Computed values

PET-OMat-S (machine-learned potential) run on Al₃Rh₂Mo (space group P4/mmm, #123) finished: volume = 14.1 Å³ per atom
WC run on FeNb₄Ta₃ (space group P4/mmm, #123), non-spin-polarized finished: density of states within about 0.4 eV of the Fermi level = 1.082 states/eV per atom
PET-OMat-S (machine-learned potential) run on In6Te2S (space group C2/m) finished: shear modulus (Hill average) = 11.31 GPa, Young's modulus (Hill average) = 28.03 GPa, Poisson's ratio (Hill average) = 0.239, longitudinal speed of sound in a polycrystal = 2.415 km/s, transverse speed of sound in a polycrystal = 1.413 km/s, elastic Debye temperature = 147.2 K
HSE06 run on FeMn₂Ba₃O₉ (space group P3m1, #156), biaxially strained by +1.5% in the (0001) plane finished: net magnetic moment = 0.27 μB per atom
mBEEF run on LiNiLa₂Ge₄ (space group Amm2, #38) finished: density of states within about 0.2 eV of the Fermi level = 0.319 states/eV per atom
PBEsol run on Fe3Ni7 (space group C2/m), +3% biaxial strain in the (001) plane finished: volume = 11.0 Å³ per atom
HSE06 run on Zn₂Ag₉ (space group C2/m, #12) (remark: doubtful: it includes the strain energy of another functional's geometry) finished: formation energy = -0.02 eV per atom
PBEsol run on Co₃Rh₂ (space group Fmmm, #69), under 2.5 GPa pressure finished: net magnetic moment = 1.18 μB per atom
r2SCAN run on Zn₃Sc₂Si (space group Fmmm, #69) finished: lattice constant a = 6.511 Å, lattice constant b = 8.449 Å, lattice constant c = 14.61 Å, density = 5.192 g/cm³, mean distance to the nearest neighbour = 2.593 Å
TM run on Ni₄PtFe₃ (space group C2/m, #12) finished: net magnetic moment = 1.42 μB per atom
HSE06 run on Li3Y3Pd2PtSi3 (space group Imm2) finished: calculated smallest direct gap = 1.122 eV
SevenNet-l3i5 (machine-learned potential) run on TiRhCu4 (space group F-43m) finished: longitudinal speed of sound in a polycrystal = 5.615 km/s, transverse speed of sound in a polycrystal = 2.658 km/s, elastic Debye temperature = 380.5 K
GW (G0W0 from r2SCAN) run on AgLaSrS₂Se (space group Cmcm, #63) finished: calculated band gap = 2.86 eV
RS-DDH run on CrNa₃O₈ (space group I4̄2m, #121) finished: net magnetic moment = 0.08 μB per atom
MACE-MPA-0 (machine-learned potential) run on GaPtHfLi (space group F4̄3m, #216) (remark: without LO-TO splitting) finished: highest zone-center phonon frequency = 407 cm⁻¹
PBEsol run on PtNiF₆ (space group R3̄, #148) finished: density = 6.405 g/cm³, mean distance to the nearest neighbour = 1.957 Å, lattice constant a = 4.936 Å, lattice constant c = 13.55 Å, mean distance from the Ni site to its 6 nearest neighbours = 1.966 Å [lab value: density 6.35 g/cm³ (LiSbF6 type, powder), a = 5.005 Å (X-ray diffraction)]